DFT results

According to r²SCAN, SnZrScN [P-3m1, trigonal] (lattice parameters set to ScTiSnN values) has a calculated electronic band gap of 0.00 eV.

At the MACE-MPA-0 (machine-learned potential) level, Al2ZnCu4Hf [P4/mmm, tetragonal] shows a lowest optical-branch frequency at the BZ center (negative for an imaginary mode) of 69.55 cm^-1.

At the LDA level, Zn2MgHgSeTe3 [Pm, monoclinic] (remark: doubtful: it includes the strain energy of another functional's geometry) shows an E_f of -0.45 eV atom⁻¹.

According to GGA-PBEsol, PdY [Cmcm, orthorhombic] (+1.2% uniaxial deformation along [010]) has an electronic DOS in a window of about ±0.2 eV centered on the Fermi energy of 0.677 states/eV per atom, a mean Fermi speed of 4.789 10⁵ m/s, an E_strain of 0.996 meV per atom and an axial stress under uniaxial loading (tensile positive) of 1.052 GPa.

At the r²SCAN level, AlMoPt6 [P4/mmm] shows a 300 K lattice-scattering resistivity in the basal plane of 31.99 μΩ·cm, a ρ_ph(300 K) along c of 114.8 μΩ·cm, an EPC constant λ of 0.528 and an electron mean free path λ (300 K) of 3.372 nm.

According to vdW-DF3-opt1, Ga2Te5 [I4/m, tetragonal] (biaxially strained by +2.4% in the (001) plane) has a calculated E_g (direct) of 1.113 eV. In experiments on Ga2Te5 (I4/m), the smallest direct gap is 1.36 eV (film, optical absorption corrected for scattering).

At the r²SCAN level, Ga2B2AsPSb2 [C2] shows a hole effective mass (harmonic mean over directions) of 0.165 mₑ, a maximum zone-centre vibrational frequency of the computational cell of 624.5 cm^-1 and an E_mix (ref. GaBPSb and GaBAsSb, both I212121) of -3.262 meV per atom.

According to PET-OMAD-S (machine-learned potential), Sn7Si [I-42m] (remark: without LO-TO splitting) has a highest Γ-point phonon frequency of 236 cm^-1.

According to r²SCAN, MoTaC2 [R3m, rhombohedral] has an in-plane ρλ product of 12.96 10⁻¹⁶ Ω m² and a (ρλ)_c of 7.728 10⁻¹⁶ Ω m².

According to TM, LaAcCs2Se2S2 [P2/m, monoclinic] has a volume per atom of 35.1 Å³/atom.

According to GGA-PBEsol, Al2Zn4Cd [C2/m, monoclinic] has a lowest optical-branch frequency at the BZ center (negative for an imaginary mode) of 40.16 cm^-1, an EPC constant λ of 0.689 and an electron mean free path λ (300 K) of 8.398 nm.

At the r²SCAN level, KCe2FeO6 [R-3] shows a net spin moment of 0.50 Bohr magnetons per atom.

At the rev-vdW-DF2 level, AuCu3N [Pm-3m, cubic] shows a volume per atom of 12.3 Å³/atom.

At the HSE12s+SOC level, Mo2Ag2Cu [I4mm] (at 4 GPa) shows a calculated electronic band gap of 0.00 eV.

At the Hartree-Fock level, SnTi2Sr2O8 [C2/m, monoclinic] shows a maximum zone-centre vibrational frequency of the computational cell of 745.6 cm^-1.

According to MACE-MPA-0+D3(BJ) (machine-learned potential), CN6O [Pnma, orthorhombic] (pressurized to 2 GPa) (remark: without LO-TO splitting) has a highest Γ-point phonon frequency of 2226 cm^-1.

According to SevenNet-l3i5 (machine-learned potential), CuAgBr6 [R-3, rhombohedral] (remark: doubtful: it relaxed to a cell whose proportions differ from the given one's by over 8%) has an E_f of -0.16 eV atom⁻¹.

At the r²SCANh+SOC level, ZnCdMg2S4 [Amm2, orthorhombic] shows a calculated electronic band gap of 3.38 eV.

At the GGA-PBEsol level, 2H-YCuO2 [P63/mmc] (+1.6% uniaxial strain along [0001]) (remark: without LO-TO splitting) shows a highest Γ-point phonon frequency of 709 cm^-1.

According to LDA+U, MoZnSrBaO6 [F-43m, cubic] has a mean clamped-ion dielectric constant of 5.068, a static refractive index n(0) averaged over directions of 2.251 and a birefringence n_∥ − n_⊥ relative to the optic axis of 0.000.

According to PBEsol+DMFT, ZnNiO2 [Pmmm] has a maximum dynamically screened moment of a d shell in the paramagnetic state of 1.884 μ_B and a maximum instantaneous local moment of a d shell of 1.912 μ_B.

According to r²SCAN, In2ScYN4 [I4/mmm, tetragonal] has an electron effective mass m* of 0.08 mₑ.

At the MACE-MPA-0 (machine-learned potential) level, SnCu2S3 [Imm2, orthorhombic] (biaxially strained by -1% in the (001) plane) shows a volume per atom of 20.2 Å³/atom. Experiment gives unstrained SnCu2S3 (Cc) a volume of 20.11 Å³/atom (diffraction).

According to r²SCAN+rVV10, Al3Ru2Ca [P4/mmm, tetragonal] has a volume per atom of 16.3 Å³/atom.